Calculated properties

Crystal; Space group; Theory; Result; measured
tsumoite (bismuth monotelluride); -; r2SCAN+rVV10; V/N 34.9 A^3/atom; volume = 33.89 Å³/atom (diffraction)
Mo4Ir15P; R-3m; DFT (r2SCAN); formation energy -0.21 eV per atom; -
MnMo2O7; R-3; PBE+U; V/N 22.0 A^3/atom; -
LiGeBO4; I-4; hybrid DFT (HSE06); computed band-gap energy 6.72 eV; -